GGA-PBEsol run on Hg5CdS3Se3 (Cm) finished: cell volume per atom = 27.1 Å^3/atom
vdW-DF2 run on CaAs2 (P2_1/m) finished: cell volume per atom = 25.5 Å^3/atom
r²SCAN run on Li2SnS3 (Cc) finished: cell volume per atom = 22.1 Å^3/atom; vs experiment: Li2SnS3 (C2/c): volume 18.06 Å³/atom (296 K, diffraction)
r2SCAN+rVV10 run on CrV3Se8 (R-3m) finished: cell volume per atom = 21.1 Å^3/atom
PET-MAD-S 1.6 (machine-learned potential) run on Hg3AgPd3 (C2/m) finished: cell volume per atom = 17.6 Å^3/atom
PET-OMat-S (machine-learned potential) run on Fe4Mn (I4/mmm) finished: cell volume per atom = 11.2 Å^3/atom
r2SCAN+SOC run on GaCuPt2 (I4/mmm) finished: cell volume per atom = 13.9 Å^3/atom
GGA-PBEsol run on TiV2Ag2S6 (C2/m) finished: cell volume per atom = 18.7 Å^3/atom
r²SCAN run on GaCrTaC (P-3m1) finished: cell volume per atom = 12.6 Å^3/atom
r²SCAN run on Al4GaIn3Sb7As (Pm) finished: cell volume per atom = 30.6 Å^3/atom
r²SCAN run on Fe4PtPd2Ni3 (P4mm) finished: cell volume per atom = 12.6 Å^3/atom
r2SCAN+rVV10 run on Lu2SbPO8 (P-42m) finished: cell volume per atom = 11.2 Å^3/atom
GGA-PBEsol run on K2RbH2F (I4/mmm) finished: cell volume per atom = 21.7 Å^3/atom
r2SCAN+rVV10 run on SrN (C2/m) finished: cell volume per atom = 21.1 Å^3/atom
LDA run on Bi4Ca4RbKCs2 (I4mm) finished: cell volume per atom = 40.2 Å^3/atom
r²SCAN run on Ru4NbTi3 (P4/mmm) finished: cell volume per atom = 14.7 Å^3/atom
r²SCAN run on GaYCO (C2/m) finished: cell volume per atom = 13.7 Å^3/atom
PET-OMAD-S (machine-learned potential) run on half-Heusler BiAuCa finished: cell volume per atom = 26.7 Å^3/atom; vs experiment: volume 26.80 Å³/atom (diffraction)
r²SCAN run on Ba3GeO (Pm-3m) finished: cell volume per atom = 31.0 Å^3/atom
GGA-PBEsol run on AgCaBa4 (P4/mmm) finished: cell volume per atom = 46.2 Å^3/atom
r2SCAN+D3(BJ) run on PdPt4Ru (P4/mmm) finished: cell volume per atom = 14.7 Å^3/atom
PET-OMat-S (machine-learned potential) run on InAgBa4 (P4/mmm) finished: cell volume per atom = 46.3 Å^3/atom
MACE-MPA-0 (machine-learned potential) run on CoW (P-1) finished: cell volume per atom = 12.9 Å^3/atom
PET-MAD-S 1.6 (machine-learned potential) run on Ga2InZnSr (C2) finished: cell volume per atom = 22.1 Å^3/atom